Calculated properties

Q: What does r2SCAN give for SnGaTe2 (P4/mmm)?
A: The volume is 29 Å³/atom.

Q: What does GFN1-xTB (tight binding) give for ZrGeSi4N8 (Pm)?
A: The volume is 12 Å³/atom.

Q: What does MACE-MPA-0 (machine-learned potential) give for Al2Ni (Immm)?
A: The volume is 13 Å³/atom.

In experiments on MgGeO3 (R-3), the volume is 9.67 Å³/atom (diffraction).
Q: What does MACE-MPA-0 (machine-learned potential) give for MgGeO3 ilmenite?
A: The volume is 10 Å³/atom.